Computed values

According to r²SCAN, AsCoNiP (Pmm2) has an atomic volume of 13 Å3/atom.

According to EAM (force field), Fe$_4$Ni$_2$Pt (R-3m) has an atomic volume of 12 Å3/atom.

At the MACE-MPA-0 (machine-learned potential) level, CdS$_2$Sn (P4/mmm) shows an atomic volume of 23 Å3/atom.

At the GGA-PBE level, AlAuS$_2$ (C2/m) shows an atomic volume of 18 Å3/atom.

According to GGA-PBEsol, As$_2$Co$_2$La (I4/mmm) (under biaxial strain of +3% in the (001) plane) has an atomic volume of 17 Å3/atom. Measurements on unstrained As2Co2La (I4/mmm) find a volume of 17.21 Å³/atom (298 K, diffraction).

At the GGA-PBEsol level, Sb$_2$Se$_2$SnTe$_2$ (R-3m) (under biaxial strain of +1.6% in the (0001) plane) shows an atomic volume of 28 Å3/atom.

According to PET-OMAD-S (machine-learned potential), MoN$_2$W (P3m1) (under biaxial strain of +1.5% in the (10-10) plane) has an atomic volume of 12 Å3/atom.

According to Stillinger-Weber (force field), 6H-ZnS (P63mc) (-1.6% biaxial strain in the (0001) plane) has an atomic volume of 19 Å3/atom. In the lab, unstrained ZnS (4-layer polytype, P63mc) shows a volume of 19.81 Å³/atom (diffraction).

According to PET-OMAD-S (machine-learned potential), AsCuK$_2$ (Cmcm) has an atomic volume of 27 Å3/atom.

According to DFT-LDA, ReSSe (R3m) has an atomic volume of 18 Å3/atom.

At the MACE-MPA-0+D3(BJ) (machine-learned potential) level, Mg$_3$O$_8$Zn$_5$ (P3m1) (under biaxial strain of +1% in the (11-20) plane) shows an atomic volume of 12 Å3/atom.

At the GFN1-xTB (tight binding) level, Ga$_5$InN$_6$ (Cm) shows an atomic volume of 14 Å3/atom.

According to GGA-PBEsol, AlGaP$_2$ (P-4m2) (uniaxial strain ε = +1.5% along [100]) has an atomic volume of 20 Å3/atom.

According to PET-MAD-S 1.6 (machine-learned potential), BiIn$_2$P (R3m) (uniaxial strain ε = -1.6% along [11-20]) has an atomic volume of 31 Å3/atom.

At the GGA-PBE level, Ge$_4$SnTe$_5$ (I4/mmm) shows an atomic volume of 28 Å3/atom.

According to SevenNet-l3i5 (machine-learned potential), O$_4$TiZr (P4/mmm) has an atomic volume of 10 Å3/atom.

At the PET-OMat-S (machine-learned potential) level, NiSi$_2$Ta (Pmm2) shows an atomic volume of 14 Å3/atom.

According to GGA-PBEsol, CdGa$_4$MgO$_8$ (F-43m) (under biaxial strain of -2% in the (001) plane) has an atomic volume of 11 Å3/atom.

At the GGA-PBEsol level, GeIr$_3$Si$_2$Ti$_3$ (P-62m) shows an atomic volume of 15 Å3/atom.

At the GFN1-xTB (tight binding) level, Si2CGe (Pmm2) shows an atomic volume of 17 Å3/atom.

At the PBE+D3(BJ) level, InGaAlAs3 (P3m1) (-0.75% uniaxial strain along [11-20]) shows an atomic volume of 25 Å3/atom.

At the DFT-LDA level, Ga2AlAs3 (P3m1) shows an atomic volume of 22 Å3/atom.

According to PW91, VTaC2 (P4/mmm) has an atomic volume of 10 Å3/atom.

According to MACE-MPA-0 (machine-learned potential), indium(II) selenide (InSe) (Pnma) has an atomic volume of 27 Å3/atom.